Calculated properties

Task: estimate the DFT (PBEsol) result for Pd$_{3}$Co$_{2}$NiSi$_{3}$ (palladium cobalt nickel silicide) (Pm) (at the lattice parameters of Pd$_{3}$Pt$_{2}$NiSi$_{3}$).
Answer: calculated band gap 0.00 eV

Q: What does DFT (PBEsol) give for baddeleyite-type TiO2 (P21/c)?
A: The average Ti-site bond length (7 nearest neighbors) is 2.017 Å.

Q: What does r2SCAN+D3(BJ)-ATM give for trigonal tellurium (P3$_{1}$21) ((0001) biaxial strain, ε = +2.4%) (remark: without LO-TO splitting)?
A: The highest optical phonon frequency at Γ is 144 cm^-1.
When unstrained Te (trigonal, P3121) is measured, the highest zone-centre phonon is 140 cm⁻¹ (300 K, Raman scattering).

Q: What does DFT (PBEsol) give for Hf$_{5}$Nb$_{3}$C$_{8}$ (hafnium niobium carbide) (P4/mmm) (ordered, space group P4/mmm, 17% unlike pairs)?
A: The average DOS within approximately ±0.4 eV of the Fermi level is 0.248 states/eV per atom.

Q: What does DFT (PBEsol) give for CrTiCN (R3m) ((0001) biaxial strain, ε = -1%)?
A: The a is 2.930 Å, the unit cell dimension c is 14.26 Å, the calculated density is 5.916 g/cm3, the mean NN distance is 2.037 Å, the minimum first-shell distance around N is 2.078 Å and the maximum distance from N to its first-shell neighbors is 2.092 Å.

Task: estimate the DFT (PBE) result for fcc copper ((001) biaxial strain, ε = -0.8%).
Answer: average DOS within approximately ±0.2 eV of the Fermi level 0.304 states/eV per atom, average Fermi velocity 10.89 10⁵ m/s, energy relative to the unstrained structure 0.837 meV atom⁻¹ and average in-plane stress (σ$_{xx}$ + σ$_{yy}$)/2 (tensile > 0) -1.169 GPa

Task: estimate the rev-vdW-DF2 result for a two-dimensional crystal of WAsBr (remark: doubtful).
Answer: VBM depth below vacuum 5.84 eV

Q: What does rev-vdW-DF2 give for Sn$_{4}$Si$_{4}$C$_{5}$Ge$_{3}$ (P3m1)?
A: The average DOS within approximately ±0.4 eV of the Fermi level is 0.153 states/eV per atom.

Q: What does DFT (PBE) give for PbGe (F-43m) (+0.75% biaxial strain in the (110) plane)?
A: The calculated band gap is 0.00 eV.

Q: What does rev-vdW-DF2 give for AlGa$_{2}$N$_{3}$ (aluminum gallium nitride) (Imm2) ((001) biaxial strain, ε = +0.5%)?
A: The energy relative to the unstrained structure is 0.392 meV atom⁻¹ and the average in-plane stress (σ$_{xx}$ + σ$_{yy}$)/2 (tensile > 0) is 1.283 GPa.

Q: What does revPBE+D3 give for ordered Mg$_{0.375}$Cd$_{0.5}$Hg$_{0.125}$Se (Pm) ((010) biaxial strain, ε = -1%)?
A: The electron effective mass is 0.12 m_0.

Task: estimate the LDA+U result for TiSiN$_{2}$O (P2$_{1}$).
Answer: calculated smallest valence-to-conduction band gap at the same k-point 2.794 eV

Q: What does r2SCAN meta-GGA give for Nb$_{4}$W$_{2}$C$_{3}$ (niobium tungsten carbide) (C2/m)?
A: The heat of formation is -0.44 eV/atom.

Q: What does DFT (PBEsol) give for VNbSe$_{4}$ (vanadium niobium selenide) (P2$_{1}$/c)?
A: The heat of formation is -0.65 eV/atom.

Task: estimate the DFT (PBE) result for RuNi$_{2}$Si (ruthenium nickel silicide) (Fm-3m).
Answer: cell volume per atom 11.9 Å3/atom

Task: estimate the optB88-vdW result for Al$_{4}$ZrC$_{4}$ (aluminum zirconium carbide) (P-3m1).
Answer: average DOS within approximately ±0.4 eV of the Fermi level 0.119 states/eV per atom

Q: What does MACE-MPA-0 (machine-learned potential) give for PdNi7Si8 (Cm) (-2% biaxial strain in the (001) plane)?
A: The energy relative to the unstrained structure is 7.770 meV atom⁻¹ and the average in-plane stress (σ$_{xx}$ + σ$_{yy}$)/2 (tensile > 0) is -5.110 GPa.

Q: What does DFT (PBE) give for TlSe-type thallium indium ditelluride ((110) biaxial strain, ε = -1%) (remark: doubtful: so small a gap may close between the k-points)?
A: The calculated band gap is 0.02 eV.
Experimentally, unstrained TlInTe2 (I4/mcm) has a band gap of 0.86 eV (indirect).

Task: estimate the DFT (PBE) result for rock-salt CaS (Fm-3m).
Answer: calculated smallest valence-to-conduction band gap at the same k-point 3.169 eV
In the lab, it shows a smallest direct gap of 5.34 eV (NaCl type, single crystal, 2 K, direct gap at X point).

Q: What does PET-MAD-S 1.6 (machine-learned potential) give for AgPS$_{2}$ (R-3)?
A: The heat of formation is -0.20 eV/atom.

Q: What does r2SCAN meta-GGA give for ReMoWO$_{9}$ (rhenium molybdenum tungsten oxide) (P3m1)?
A: The cell volume per atom is 13.6 Å3/atom.

Q: What does optB86b-vdW give for filled skutterudite LaFe4As12 (Im-3) (remark: doubtful)?
A: The average DOS within approximately ±0.4 eV of the Fermi level is 0.339 states/eV per atom and the spin polarization near E$_{F}$ is -33.27 %.

Q: What does DFT (PBEsol) give for FeSi2 (P4/mmm) (-0.75% uniaxial strain along [100])?
A: The average DOS within approximately ±0.2 eV of the Fermi level is 0.372 states/eV per atom and the average Fermi velocity is 2.352 10⁵ m/s.

Task: estimate the CHGNet 0.3.0 (machine-learned potential) result for c-boron nitride ((111) biaxial strain, ε = +3%).
Answer: energy relative to the unstrained structure 23.56 meV atom⁻¹ and average in-plane stress (σ$_{xx}$ + σ$_{yy}$)/2 (tensile > 0) 20.46 GPa